DFT results

Crystal & Space group & Case & Method & Tr(κ$_{L}$)/3 at 300 K (BTE, ML interatomic potential) [W m-1 K-1] & Highest principal lattice thermal conductivity at 300 K from the Peierls–Boltzmann equation with a machine-learned force field [W m-1 K-1] & min. principal κ$_{L}$ (300 K, BTE, MLIP) [W m-1 K-1] & κ$_{L}$ anisotropy (max/min) at 300 K from the phonon BTE with an ML potential & Directionally averaged lattice thermal conductivity κ$_{L}$ of the isotopically pure crystal at 300 K from the phonon BTE with an ML potential [W m-1 K-1] & Average fractional linewidth Γ/ω at T = 300 K from the phonon BTE with an ML potential [%] & experiment \\
\hline
Cu2ZnGeTe4 & I-42m & temperature: 300 & Boltzmann equation in PET-MAD, on a structure that the potential relaxed and DFT didn't & 11.07 & 11.26 & 10.69 & 1.05 & 11.38 & 1.21 & thermal conductivity = 3.8 W/(m K) (295 K, less the electrons' part, room-temperature lattice conductivity) \\
SrZnO$_{2}$ (strontium zinc oxide) & Pnma & temperature: 300 & Boltzmann equation in PET-MAD, on a structure that the potential relaxed and DFT didn't & 5.19 & 6.80 & 3.51 & 1.93 & 5.24 & 2.83 & - \\